First-principles data

Q: What does hybrid DFT (HSE06) give for Ga_{Ni} in wolframite-type nickel molybdate in #13 (1 in every 4 substituted) (remark: not the ground state)?
A: The calculated maximum gap around the Fermi energy is 2.152 eV, the calculated E_gap (HOMO-LUMO) is 0.263 eV, the total magnetization of the cell is 5 μB and the maximum local spin moment is 1.726 μB.
Experiment gives undoped NiMoO4 (P2/c) a band gap of 1.7 eV (polycrystal, 295 K, optical reflectance edge).

Task: estimate the HSE06+D3(BJ) result for Ni2CuS6 in #12.
Answer: ΔHf -0.33 eV per atom